| Formula | Space group | System | measured | Functional | Result |
|---|---|---|---|---|---|
| monoclinic ordered MnPS1.5Se1.5 | Cm | -0.5% biaxial strain in the (001) plane | - | rev-vdW-DF2 | maximum first-shell P–neighbour separation r_max 2.226 angstrom; ε_⊥ (normal to the (001) plane) 0.235 % |
| rhombohedral In5Sb4Bi | R3m | +1.5% uniaxial strain along [0001] | - | DFT (PBEsol) | strain averaged over the two transverse directions -0.358 % |
| B2 MgAg | - | - | volume = 16.85 Å³/atom (diffraction) | DFT (r2SCAN) | average volume per atom 18.0 Å³/atom |
| rhombohedral ZrNi3Rb2F12 | R-3m | - | - | PBE+U | maximum local spin moment 1.840 Bohr magnetons |